First-principles data

Cs2SiH2F4 (C2/m), (010) surface, 8.8 Å film
functional: r2SCAN
computed band gap: 4.56 eV

Ca3Ir2B (C2/c), (110) face, 12.2 Å slab
functional: MVS
computed band gap: 0.00 eV

ZrRuIn, film with its surfaces parallel to the (010) planes, approximately 12 Å in thickness, {001}-oriented with respect to the parent tetragonal axes
functional: PBEsol
computed band gap: 0.00 eV

chalcopyrite CdGeP2
functional: LDA
computed band gap: 0.82 eV
measured: band gap = 1.72 eV